| Compound | Space group | Method | V/N [A^3/atom] | expt. |
|---|---|---|---|---|
| NiCa₂H₆ | #139 | r2SCAN | 9.1 | - |
| B2 MgLu | #221 | r2SCAN | 25.7 | volume = 25.33 Å³/atom (diffraction) |
| Mg₃TeO₆ (magnesium orthotellurate) | #148 | r2SCAN | 11.0 | - |
| LaTlSe₄ | #125 | r2SCAN | 29.1 | - |
| AlLiSi | #129 | PBE | 17.8 | AlLiSi (F-43m): volume = 17.38 Å³/atom (diffraction) |
| Ba2SrBiP | P-6m2 | r2SCANh | 39.7 | - |
| Pb₃Sr | #221 | r2SCAN | 31.3 | Pb3Sr (P4/mmm): volume = 30.84 Å³/atom (diffraction) |
| Rb₂CO₃ (rubidium carbonate) | #14 | r2SCAN+rVV10 | 17.2 | volume = 17.97 Å³/atom (diffraction) |
| AuNa₂Sb | #63 | r2SCAN | 25.7 | volume = 25.62 Å³/atom (diffraction) |
| Pd₂HoGe₂ | #129 | r2SCAN | 18.1 | Pd2HoGe2 (I4/mmm): volume = 17.78 Å³/atom (diffraction) |
| SnTl₂Sb₂S₆ | #147 | r2SCAN+rVV10 | 26.8 | - |
| Ag₄₄O₁₅ | #10 | r2SCAN | 15.2 | - |
| double perovskite TaScSr₂O₆ | #14 | r2SCAN | 13.1 | - |
| NaLiTe | P4/nmm | r2SCAN+rVV10 | 24.6 | NaLiTe (Pnma): volume = 25.07 Å³/atom (diffraction) |
| monoclinic sodium yttrium chloride | #14 | r2SCAN | 25.0 | volume = 25.23 Å³/atom (293 K, diffraction) |
| SrZnC₂N₄ | #63 | r2SCAN | 14.3 | - |